Computed values

crystal & space group & system & theory & remark & result & experiment \\
\hline
CuCaAsF & P4/nmm & - & r2SCAN meta-GGA & - & volume 16.3 Å³ per atom & - \\
WTa$_{2}$O$_{8}$ & Cm & - & PET-OMat-S (machine-learned potential) & - & volume 14.5 Å³ per atom & - \\
trirutile VTa$_{2}$O$_{6}$ & - & +2% biaxial strain in the (100) plane, other dimensions held & HSE06 hybrid DFT & not the ground state & magnetic moment 0.33 μB per atom & - \\
IrBaSiO$_{6}$ & P312 & - & optB88-vdW & - & density of states within about 0.2 eV of the Fermi level 0.670 states/eV per atom; spin polarisation near the Fermi level 28.32 %; largest spin moment on one atom 0.559 μB & - \\
Al$_{2}$Co & I4/mmm & - & DFT-LDA & - & density of states within about 0.2 eV of the Fermi level 0.472 states/eV per atom; mean Fermi velocity 3.328 10⁵ m/s; shear modulus (Hill average) 76.38 GPa; Young's modulus (Hill average) 197.7 GPa; Poisson's ratio (Hill average) 0.294 & - \\
CdBaH$_{4}$F$_{8}$ & F222 & on the lattice of SrCdH4F8 & HSE06+BSE & - & binding energy of the lowest direct exciton 1.784 eV; energy of the lowest bright exciton 6.830 eV; refractive index at 589 nm with excitons 1.510 & - \\
In$_{2}$CaSb & P4/mmm & on the lattice of CaIn2Bi & PET-MAD-S 1.6 (machine-learned potential) & - & shear modulus (Hill average) 15.14 GPa; Young's modulus (Hill average) 39.61 GPa; elastic constant C11 64.04 GPa; elastic constant C12 28.61 GPa; elastic constant C13 20.95 GPa; elastic constant C33 46.70 GPa & - \\
A15 PtMo$_{3}$ & Pm$\bar{3}$n & +1% biaxial strain in the (001) plane & MEAM (force field) & - & volume 14.9 Å³ per atom & unstrained PtMo3 (Pm-3n): volume = 15.50 Å³/atom (diffraction) \\
D019 Ti3Sn & P63/mmc & - & PET-OMAD-S (machine-learned potential) & - & volume 17.3 Å³ per atom & - \\
CoWAs2 & P63/mmc & - & DFT (PBEsol) & - & elastic constant C33 357.0 GPa; elastic constant C44 155.2 GPa; Poisson's ratio (Hill average) 0.277; longitudinal speed of sound in a polycrystal 5.538 km/s; transverse speed of sound in a polycrystal 3.078 km/s; elastic Debye temperature 417.8 K & - \\
RhZrLiGe & F$\bar{4}$3m & - & TASK & doubtful & hole mass (harmonic mean over directions) 0.846 m_e & - \\
TiCo$_{2}$Mo & I4/mmm & at 2.5 GPa & WC & - & density of states within about 0.2 eV of the Fermi level 1.133 states/eV per atom; mean Fermi velocity 3.301 10⁵ m/s & - \\
AgC$_{4}$N$_{3}$ & Ima2 & - & SevenNet-l3i5+D3(BJ) (machine-learned potential) & - & volume 15.4 Å³ per atom & - \\
ordered Ba$_{0.5}$Sr$_{0.5}$LiSF & P4mm & - & DFT-LDA & - & hole mass (harmonic mean over directions) 0.935 m_e & - \\
Ag$_{3}$Pd$_{3}$CaSr$_{2}$Ba$_{3}$ & C2 & +2% biaxial strain in the (100) plane & HSE06 hybrid DFT & - & calculated band gap 0.00 eV & - \\
Cu$_{4}$Zn$_{2}$Ir & R3m & - & HSE06 hybrid DFT & doubtful: it includes the strain energy of another functional's geometry & formation energy 0.00 eV per atom & - \\
B2 NiHf & Pm-3m & - & r2SCAN+rVV10 & doubtful: it includes the strain energy of another functional's geometry & formation energy -0.41 eV per atom & NiHf (Cmcm): formation enthalpy = -96.6 kJ/mol (298 K, direct synthesis calorimetry) \\
C$_{10}$Br$_{8}$N$_{2}$ & P2$_{1}$/c & - & rVV10 & - & lowest optical phonon at the zone centre (negative if imaginary) 16.53 cm⁻¹ & - \\
PdSc$_{2}$Sb$_{3}$ & P$\bar{4}$m2 & -1.5% biaxial strain in the (001) plane & SCAN & - & density of states within about 0.2 eV of the Fermi level 0.565 states/eV per atom & - \\
Ni$_{4}$VSi$_{5}$ & P3m1 & - & MACE-MPA-0 (machine-learned potential) & - & volume 13.3 Å³ per atom & - \\
W2MnPd9 & P4/mmm & - & r2SCAN meta-GGA & - & transverse speed of sound in a polycrystal 2.569 km/s; elastic Debye temperature 347.6 K & - \\
C$_{2}$H$_{8}$FN$_{4}$O$_{4}$P & Cc & -1% uniaxial strain along [001] & rVV10 & - & volume 9.3 Å³ per atom & unstrained C2H8FN4O4P (Cc): volume = 9.40 Å³/atom (120 K, diffraction) \\
Ti6MnCo & I4/mmm & - & DFT-LDA & doubtful: it includes the strain energy of another functional's geometry & formation energy -0.17 eV per atom & - \\
Zn$_{2}$PbMgSe$_{4}$ & I$\bar{4}$2m & - & HSE06 hybrid DFT & - & calculated band gap 1.68 eV & - \\